{"formula": "Ag1 Au1 F4", "sg": "No. 70", "xc": "r²SCAN", "rms atomic displacement of silver per Cartesian direction at 298 K [angstrom]": 0.153, "rms atomic displacement of gold per Cartesian direction at 298 K [angstrom]": 0.113, "rms atomic displacement of fluorine per Cartesian direction at 298 K [angstrom]": 0.150}
{"formula": "BaW2O6", "sg": "C2/m", "xc": "r²SCAN+U", "mean force-constant self-term for Ba [N/m]": 77, "mean force-constant self-term for W [N/m]": 560, "mean force-constant self-term for O [N/m]": 228}
{"formula": "Hf1 Pd4 Sb4 Zr2", "sg": "No. 121", "case": "valence-band holes", "xc": "HSE06 + spin-orbit coupling", "Seebeck coefficient at 300 K and a carrier concentration of 1e+18 cm⁻³ [μV K⁻¹]": 502, "Seebeck coefficient at 300 K and a carrier concentration of 1e+19 cm⁻³ [μV K⁻¹]": 313, "Seebeck coefficient at 300 K and a carrier concentration of 1e+20 cm⁻³ [μV K⁻¹]": 172, "Seebeck coefficient at 300 K and a carrier concentration of 1e+21 cm⁻³ [μV K⁻¹]": 65}
{"formula": "Ga2 Ru1", "sg": "No. 70", "xc": "r²SCAN", "phonon band centre [cm-1]": 181, "Debye temperature from the mean phonon frequency [K]": 347, "largest phonon DOS gap [cm-1]": 0, "ZPVE [meV per atom]": 33.6, "constant-volume specific heat (Cv, 298 K) [J/(g K)]": 0.291, "measured": "Debye temperature 450 K (orthorhombic TiSi2 type, ceramic, from elastic constants, ultrasonic pulse echo)"}